Q: What does PBEsol give for GeHf3N [#63]?
A: The E_form is -1.26 eV per atom.

Task: estimate the BEEF-vdW result for Li2MgSnTe4 [#82].
Answer: E_form -0.69 eV per atom

Q: What does PBEsol give for Al2O4Sn [#63]?
A: The E_form is -2.32 eV per atom.

Q: What does PET-OMat-S (machine-learned potential) give for Ga3Pu [#221]?
A: The E_form is -0.42 eV per atom.

Q: What does SevenNet-0 (machine-learned potential) give for Al3In2N3P2 [#160] (remark: doubtful: it relaxed to a cell whose proportions differ from the given one's by over 8%)?
A: The E_form is -0.39 eV per atom.

Task: estimate the rMS-RPBEl result for Al5S4Si [#87] (remark: doubtful: it includes the strain energy of another functional's geometry).
Answer: E_form -0.37 eV per atom

Q: What does r2SCAN give for Hg2MgPd5 [#139]?
A: The E_form is -0.36 eV per atom.

Task: estimate the WC result for Cu12Si5 [R32] (remark: doubtful: it includes the strain energy of another functional's geometry).
Answer: E_form -0.03 eV per atom

Q: What does LDA give for Cu2GeMgSe4 [#121] (remark: doubtful: it includes the strain energy of another functional's geometry)?
A: The E_form is -0.46 eV per atom.

Q: What does r2SCAN give for Mo5Ti3 [#65] (remark: doubtful: it includes the strain energy of another functional's geometry)?
A: The E_form is -0.06 eV per atom.

Q: What does r²SCAN+rVV10 give for Ni2RuSi4W2 [#156]?
A: The E_form is -0.07 eV per atom.

Q: What does BLYP give for HfZr2C2 [P3m1] (remark: doubtful: it includes the strain energy of another functional's geometry)?
A: The E_form is -0.84 eV per atom.

Task: estimate the HSE06 result for LiSnSr [#187].
Answer: E_form -0.58 eV per atom

Q: What does r²SCAN+SOC give for GaHfNbTi [#99]?
A: The E_form is -0.28 eV per atom.

Task: estimate the PBEsol result for Ta3W2Ru3 [Imm2].
Answer: E_form 0.00 eV per atom

Q: What does rev-vdW-DF2 give for molybdenum(IV) selenide (MoSe2) [#166]?
A: The E_form is -0.46 eV per atom.
When MoSe2 (P63/mmc) is measured, the formation enthalpy is -234.2 kJ/mol (powder, 298.15 K, fluorine-combustion calorimetry).

Task: estimate the HSE06 result for CdSTe2Zn2 [#21].
Answer: E_form -0.49 eV per atom

Task: estimate the LDA result for HfCoNiSi2 [Cccm] (remark: doubtful: it includes the strain energy of another functional's geometry).
Answer: E_form -0.83 eV per atom

Task: estimate the r2SCAN result for F6FePd [#148].
Answer: E_form -2.00 eV per atom

Q: What does PBEsol give for lithium orthoantimonate (Li3SbO4) [#139]?
A: The E_form is -1.90 eV per atom.

Task: estimate the HSE06 result for Cu2Si2U [#129] (remark: doubtful: it includes the strain energy of another functional's geometry).
Answer: E_form -0.47 eV per atom

Task: estimate the SCAN+rVV10 result for In5S9Sb [#157].
Answer: E_form -0.69 eV per atom

Task: estimate the PBEsol result for ScBr2I [P63/mmc].
Answer: E_form -1.34 eV per atom

Task: estimate the LDA result for Cd3Se3TeZn [#6] (remark: doubtful: it includes the strain energy of another functional's geometry).
Answer: E_form -0.49 eV per atom

Task: estimate the SevenNet-l3i5 (machine-learned potential) result for Ba2O4Sc [#139].
Answer: E_form -2.76 eV per atom

Task: estimate the PET-OMat-S (machine-learned potential) result for AgCu2InSe4Ti [#111].
Answer: E_form -0.48 eV per atom

Q: What does HSE06 give for AlCd2CuTe4 [#121]?
A: The E_form is -0.54 eV per atom.

Task: estimate the r2SCAN result for Ca2CoCuO4 [#71] (Immm order with 50% unlike pairs).
Answer: E_form -1.98 eV per atom

Q: What does PBEsol+D3(BJ) give for Ba5Ga [#123] (remark: doubtful: it includes the strain energy of another functional's geometry)?
A: The E_form is -0.06 eV per atom.

Task: estimate the r²SCAN+D3(BJ) result for Y2H2FBr3 [P3m1].
Answer: E_form -2.18 eV per atom

Task: estimate the PBEsol result for Pt5Rh [#123].
Answer: E_form -0.01 eV per atom

Task: estimate the LDA result for GeSi11 [#157] (remark: doubtful: it includes the strain energy of another functional's geometry).
Answer: E_form 0.02 eV per atom